GGA-PBE gives a two-dimensional crystal of WMoSe4 (in-plane uniaxial ε = +2.25%, ⊥ shortest lattice translation) an a of 3.305 Å, a b of 5.879 Å, a mean NN distance of 2.545 Å, a vertical distance between the top and bottom atoms of 3.328 Å, a minimum first-shell distance around W of 2.546 Å and a maximum distance from W to its first-shell neighbors of 2.557 Å.
GGA-PBEsol predicts that LiBiTa2N4 [I-4m2] has an a of 4.506 Å, a c lattice constant of 9.105 Å, a theoretical density of 11.39 g/cm³ and a mean NN distance of 2.193 Å.
rev-vdW-DF2 predicts that NbWSe2Te2 [P3m1] (+1.5% biaxial strain in the (0001) plane) has an a of 3.536 Å, a c lattice constant of 13.42 Å, a theoretical density of 7.884 g/cm³, a mean NN distance of 2.653 Å, a minimum first-shell distance around W of 2.584 Å and a maximum distance from W to its first-shell neighbors of 2.748 Å.
GGA-PBEsol predicts that CaCu5-type LaNi5 (biaxial ε∥ = +0.5%, (0001) plane) has an a of 4.939 Å, a c lattice constant of 3.904 Å, a theoretical density of 8.707 g/cm³, a mean NN distance of 2.489 Å, a minimum first-shell distance around La of 2.851 Å and a maximum distance from La to its first-shell neighbors of 3.148 Å. In the lab, unstrained LaNi5 (CaCu5 type, P6/mmm) shows a density of 8.27 g/cm³ (calculated from unit cell). In the lab, unstrained LaNi5 (P6/mmm) shows a = 5.012, c = 3.976 Å (diffraction).
GGA-PBEsol predicts that Nb4CN3 [P-3m1] (-0.8% biaxial strain in the (11-20) plane) has an a of 2.970 Å, a c lattice constant of 10.85 Å, a theoretical density of 8.472 g/cm³, a mean NN distance of 2.169 Å, a minimum first-shell distance around Nb of 2.165 Å and a maximum distance from Nb to its first-shell neighbors of 2.228 Å.
PBE+U predicts that BaSr2Co3O6 [P6322] has an a of 6.538 Å and a c lattice constant of 11.53 Å.
PBE+U gives GdMnSb3 [Pbcm] an a of 12.90 Å, a b of 6.207 Å and a c lattice constant of 6.054 Å.
GGA-PBEsol predicts that BaSrMgTeO6 [F-43m] has an a of 8.015 Å, a theoretical density of 6.099 g/cm³ and a mean NN distance of 2.128 Å.
GGA-PBEsol predicts that Ge2SnSiO8 [Pm] (biaxial ε∥ = +1%, (001) plane) has an a of 4.491 Å, a b of 2.955 Å, a c lattice constant of 8.861 Å, a theoretical density of 5.933 g/cm³, a mean NN distance of 1.876 Å and a minimum first-shell distance around Ge of 1.904 Å.
GGA-PBEsol gives SrCaNb2O6 [P4/mmm] an a of 3.997 Å, a c lattice constant of 7.993 Å, a theoretical density of 5.324 g/cm³ and a mean NN distance of 2.158 Å.
GGA-PBEsol predicts that LuYO3 [P3m1] (-1% strain applied along the [11-20] axis) has an a of 3.608 Å, a c lattice constant of 5.751 Å, a theoretical density of 8.065 g/cm³, a mean NN distance of 2.223 Å, a minimum first-shell distance around Lu of 2.139 Å and a mean strain normal to the load axis of 0.478 %.
GGA-PBE gives orthorhombic CrAs (biaxial ε∥ = -1.6%, (100) plane) an a of 5.725 Å, a b of 3.520 Å, a c lattice constant of 6.173 Å, a theoretical density of 6.777 g/cm³, a mean NN distance of 2.458 Å and a minimum first-shell distance around As of 2.458 Å. When CrAs (oP8, Pnma) is measured, a = 3.49 Å (on the paper's own axes). When unstrained CrAs (B31 (MnP type), Pnma) is measured, the density is 6.81 g/cm³.
r²SCAN predicts that paraelectric LiNbO3 [R-3c] has an a of 5.185 Å, a c lattice constant of 13.68 Å, a theoretical density of 4.624 g/cm³ and a mean NN distance of 1.967 Å. As measured, LiNbO3 (R-3c) has a = 5.138, c = 13.499 Å (diffraction). As measured, LiNbO3 (point group 3m, R3c) has a density of 4.7 g/cm³ (single crystal).
GGA-PBEsol predicts that RuO2 [P42/mnm] has an a of 4.468 Å, a c lattice constant of 3.093 Å, a theoretical density of 7.156 g/cm³, a mean NN distance of 1.934 Å, a minimum first-shell distance around O of 1.934 Å and a maximum distance from O to its first-shell neighbors of 1.973 Å. In experiments on it, a = 4.51, c = 3.11 Å (tetragonal) and the density is 7 g/cm³.
PBE+D3(BJ) predicts that Pt4S3Se5 [P3m1] (biaxial ε∥ = -0.8%, (0001) plane) has an a of 3.671 Å, a c lattice constant of 19.18 Å, a theoretical density of 9.434 g/cm³, a mean NN distance of 2.463 Å, a minimum first-shell distance around S of 2.426 Å and a maximum distance from S to its first-shell neighbors of 2.428 Å.
PBE+D3(BJ) gives NbReS2Se2 [R3m] (external pressure of 3 GPa) an a of 3.275 Å, a c lattice constant of 34.35 Å, a theoretical density of 7.826 g/cm³, a mean NN distance of 2.457 Å, a minimum first-shell distance around Se of 2.526 Å and a maximum distance from Se to its first-shell neighbors of 2.566 Å.